Task: estimate the PBEsol result for NbBiCa₂O₆ [Amm2] (on the lattice of Sr2BiNbO6).
Answer: mean electron effective mass 1.04 m_e

Task: estimate the LDA result for BN [F-43m].
Answer: hole mass (harmonic mean over directions) 0.523 m_e

Measurements on Al0.25Ga0.75N (alloy) find an optical gap of 4.2 eV (film, nanostructure, 10 K, approximate absorption edge, waveguide layer in GaN quantum dot heterostructure, photoluminescence excitation).
Task: estimate the BLYP+D3 result for AlGa₃N₄ [P3m1] (+0.5% biaxial strain in the (10-10) plane).
Answer: calculated band gap 2.4 eV

Task: estimate the PBE result for TiSnC₂ [R3̄m].
Answer: volume 12 Å³/atom

Task: estimate the MACE-MPA-0 (machine-learned potential) result for PbK₂SiTe₄ [C2/m] (+1.5% biaxial strain in the (001) plane, other dimensions held).
Answer: energy relative to the unstrained cell 2.526 meV/atom and mean in-plane stress, positive in tension 0.751 GPa

Task: estimate the PBEsol result for GeSi2O6 [C222].
Answer: volume 15 Å³/atom

Q: What does PBE give for Ta2VN3 [P-3m1] (at 1.5 GPa)?
A: The density of states within about 0.2 eV of the Fermi level is 0.572 states/eV per atom.

Q: What does GFN1-xTB (tight binding) give for In5PAs4 [I-4] (-2% biaxial strain in the (001) plane)?
A: The volume is 27 Å³/atom.

Experimentally, ZrN (Fm-3m) has a Debye temperature of 515 K (calorimetric, heat capacity).
Q: What does PET-OMat-S (machine-learned potential) give for rock-salt ZrN?
A: The longitudinal speed of sound in a polycrystal is 7.554 km/s, the transverse speed of sound in a polycrystal is 4.236 km/s and the elastic Debye temperature is 610.8 K.

Q: What does PET-OMat-S (machine-learned potential) give for cubic CsPbBr3 [Pm-3m] (+1.5% shear strain between [001] and [110])?
A: The energy relative to the unstrained cell is 0.129 meV/atom and the shear stress is 0.060 GPa.

Task: estimate the EAM (force field) result for FePtPdNi [Pmm2] (+1.2% biaxial strain in the (001) plane).
Answer: volume 13 Å³/atom

Q: What does r2SCAN+D3(BJ) give for Mo4S4SeTe3 [Pm] (+1% biaxial strain in the (001) plane, other dimensions held)?
A: The mean distance to the nearest neighbour is 2.492 Å, the shortest distance from Se to its first shell of neighbours is 2.547 Å and the longest distance from Se to its first shell of neighbours is 2.553 Å.

Q: What does PBE+rVV10L give for a two-dimensional structure of ZrSnTe₄ (+1% biaxial strain in its plane)?
A: The density of states within about 0.2 eV of the Fermi level is 0.359 states/eV per atom.

Task: estimate the PBE result for In₂Ca₂O₅ [Ima2] (-0.5% biaxial strain in the (001) plane) (remark: doubtful).
Answer: hole mass (harmonic mean over directions) 0.914 m_e

Q: What does LDA+U give for MnCl₂ [C2/m] (-3% biaxial strain in the (001) plane)?
A: The largest spin moment on one atom is 4.568 μB.

Task: estimate the r²SCAN result for Mo₂ZrHfN₄ [Pmm2].
Answer: density of states within about 0.2 eV of the Fermi level 0.246 states/eV per atom

Task: estimate the PBEsol result for ZrSi [Fm3̄m] (on the lattice of ZrAs).
Answer: elastic constant C44 22.65 GPa

Q: What does PBE give for IrScCaSrO₆ [F4̄3m] (remark: doubtful: it includes the strain energy of another functional's geometry)?
A: The formation energy is -2.3 eV/atom.

Task: estimate the PBE result for LiNaB₂O₄ [I4̄] (-3.6% uniaxial strain along [110], other dimensions held).
Answer: hole mass (harmonic mean over directions) 3.760 m_e, energy relative to the unstrained cell 9.270 meV/atom and uniaxial stress, positive in tension -9.574 GPa

Q: What does PBE give for Pb₄HgRh [I422] (-0.75% uniaxial strain along [100])?
A: The volume is 26 Å³/atom.

Task: estimate the PBEsol result for MgGaAlO₄ [R3m].
Answer: mean electron effective mass 0.30 m_e

Task: estimate the PBE result for monoclinic YLiO₂ (-1.2% biaxial strain in the (001) plane).
Answer: longest distance from Li to its first shell of neighbours 1.975 Å and strain normal to the (001) plane 1.095 %

Task: estimate the PBEsol result for CdSbSnCl [Pmmn].
Answer: density 6.188 g/cm³, mean distance to the nearest neighbour 3.002 Å, lattice constant a 3.990 Å, lattice constant b 4.282 Å, lattice constant c 12.20 Å and mean distance from the Cl site to its 4 nearest neighbours 3.055 Å

Task: estimate the PBEsol result for SnGeTiSiO₈ [I4̄m2] (at 10 GPa) (remark: doubtful).
Answer: hole mass (harmonic mean over directions) 5.289 m_e

Task: estimate the PBEsol result for In₂Cu [P3̄m1] (at 1 GPa).
Answer: lattice constant a 3.299 Å, lattice constant c 6.283 Å, density 8.222 g/cm³, mean distance to the nearest neighbour 2.680 Å, shortest distance from In to its first shell of neighbours 2.680 Å and longest distance from In to its first shell of neighbours 2.680 Å

Task: estimate the PBE+U result for CrZnTl₂F₇ [Ima2].
Answer: calculated gap between filled and empty bands at the mesh's k-points, which can be wider than the band gap (0 if under 0.1 eV) 2.79 eV

Q: What does PBEsol give for TiZrVN₃ [P3m1]?
A: The calculated band gap is 0.0 eV.

Q: What does PBEsol give for SnIn₃ [I4/mmm]?
A: The volume is 26 Å³/atom.

Q: What does PBE give for zuktamrurite (FeP₂)?
A: The calculated smallest direct gap is 0.645 eV.

Task: estimate the PBE result for VCuNaO₄ [Cmcm] (remark: doubtful).
Answer: formation energy -1.8 eV/atom

Task: estimate the LDA result for Pd₂Co₅Ni [P3m1].
Answer: volume 11 Å³/atom

Task: estimate the GFN1-xTB (tight binding) result for SiGe [P6̄m2] (-2% uniaxial strain along [11-20]).
Answer: energy relative to the unstrained cell 3.298 meV/atom and uniaxial stress, positive in tension -2.321 GPa